Calculated properties

InGa2N2Sb (Imm2); PET-OMat-S (machine-learned potential); average volume per atom: 17.8 A^3/atom
MgSnO2 (P4mm); DFT-LDA; average volume per atom: 16.5 A^3/atom
In3AlP2As2 (Pmm2); GGA-PBE; average volume per atom: 26.4 A^3/atom
In5BN6 (P3m1); GGA-PBE; average volume per atom: 14.5 A^3/atom
W6AlSiC4 (P-6m2); PET-MAD-S 1.6 (machine-learned potential); average volume per atom: 12.1 A^3/atom
BST50 (BaSrTi2O6) (Pm), +0.8% (100) biaxial strain; GGA-PBEsol; average volume per atom: 12.4 A^3/atom
AuZnH2 (P4/mmm); r²SCAN; average volume per atom: 12.6 A^3/atom
AlBN2 (Cm), at 8 GPa; rev-vdW-DF2; average volume per atom: 9.3 A^3/atom
Ag2H2PCl (Pm); PBE+D3(BJ); average volume per atom: 17.6 A^3/atom
PbCdSe2 (P-6m2); rev-vdW-DF2; average volume per atom: 34.8 A^3/atom
bcc vanadium, 3 GPa; MEAM (force field); average volume per atom: 13.7 A^3/atom; vs observed: V (Im-3m) at ambient pressure: volume 13.86 Å³/atom (diffraction)
clausthalite (lead(II) selenide); SevenNet-0 (machine-learned potential); average volume per atom: 30.1 A^3/atom; vs observed: volume 28.67 Å³/atom (298 K, diffraction)
BaO2 (Fm-3m); GGA-PBEsol (remark: doubtful); average volume per atom: 19.0 A^3/atom; vs observed: BaO2 (I4/mmm): volume 16.52 Å³/atom (diffraction)
cadmium(II) chloride (CdCl2) (P-3m1); PBE+D3(BJ); average volume per atom: 24.9 A^3/atom; vs observed: CdCl2 (R-3m): volume 24.94 Å³/atom (diffraction)
ZrPt3Se5Te3 (P3m1); rev-vdW-DF2; average volume per atom: 23.7 A^3/atom
CdZn3Se2Te2 (Pm), +1.2% (001) biaxial strain; GGA-PBEsol; average volume per atom: 26.8 A^3/atom